DFT results

[r2SCAN+D4] Si2CN4 [No. 41]: calculated bandgap = 4.95 eV
[DFT-HSE06] Ba2CdTeO6 [Fm-3m]: calculated bandgap = 2.97 eV [observed: Ba2CdTeO6 (I4/m): band gap = 3.3 eV (powder, diffuse reflectance)]
[DFT-r2SCAN] Zn2HgCa2 [No. 139]: calculated bandgap = 0.00 eV
[DFT-HSE06] Li2Tm3PS4 [R3m] (remark: 4f levels left out): calculated bandgap = 1.57 eV
[DFT-HSE06] W3VKO12 [No. 1]: calculated bandgap = 4.05 eV
[DD-r2SCANH with spin-orbit coupling] Ag2GeS3 [No. 36]: calculated bandgap = 1.81 eV [observed: band gap = 1.98 eV (optical absorption edge)]
[r2SCAN+rVV10] Rh3Te4 [No. 12]: calculated bandgap = 0.00 eV [observed: Rh3Te4 (Cr3S4 type, C2/m): band gap = 0 eV (metallic, no gap)]
[HSE06+D3] MoSeS [P-6m2]: calculated bandgap = 1.33 eV [observed: MoSeS (Janus 1H monolayer, P3m1): optical gap = 1.75 eV (monolayer, 77 K, photoluminescence)]